compound & symmetry & system & method & theoretical band gap [eV] & expt. \\
\hline
Al6PAs3Sb2 & Pmm2 & +1.2% uniaxial strain along [010] & HSE06@PBE & 1.40 & - \\
SnGeN2 & Ima2 & +3% biaxial strain in the (010) plane, other dimensions held & DFT-PBE & 0.86 & - \\
indium phosphide (InP) & - & (001) biaxial strain, ε = -0.5% & HSE06@PBE & 1.12 & unstrained InP (zinc blende, F-43m): band gap 1.34 eV (300 K) \\
WMoS₃Te & P3m1, trigonal & (0001) plane strained biaxially by -4.5%, remaining dimensions unchanged & vdW-DF-cx & 0.41 & - \\
tetragonal sodium niobate & P4/mbm, tetragonal & - & GLLB-SC & 3.85 & NaNbO3 (Pbcm): band gap 3.4 eV (approximate typical value) \\
InGaP₂ & R3m, rhombohedral & in the InGaAs₂ lattice & PBE0 & 1.54 & unstrained Ga0.5In0.5P (CuPt-ordered, R3m): band gap 1.85 eV (298 K, ordered alloy, smallest gap observed) \\
WSiC2 & Cm & -2.4% biaxial strain in the (001) plane & DFT-r2SCAN & 0.00 & - \\
TiWN2 & P-6m2 & +1% biaxial strain in the (0001) plane & DFT-r2SCAN & 0.00 & - \\
KCaCO3F & P-6m2 & -1% biaxial strain in the (0001) plane & DFT-PBEsol & 4.39 & - \\
Al₄Se₃S & P3m1, trigonal & (0001) biaxial strain, ε = -1.5% & DFT-r2SCAN & 1.65 & - \\
K₂CaH₂Cl₂ & P4/mmm, tetragonal & - & HSE06@PBE & 4.81 & - \\
TaNbN₂ & C2, monoclinic & under uniaxial strain of -3.6% in the [100] direction, other dimensions fixed & DFT-PBE & 0.32 & - \\
In₂GaAlO₆ & R3, rhombohedral & (0001) biaxial strain, ε = -4.5% & mBJ & 4.41 & - \\
zinc-blende lithium bromide & - & - & DFT-PBEsol & 4.82 & LiBr (Fm-3m): band gap 7.6 eV \\
PbHgS₂ & P3m1, trigonal & in the PbCdS₂ lattice & mBJ & 1.61 & - \\
GeZn₂O₃ & P3m1, trigonal & - & DFT-r2SCAN & 0.19 & - \\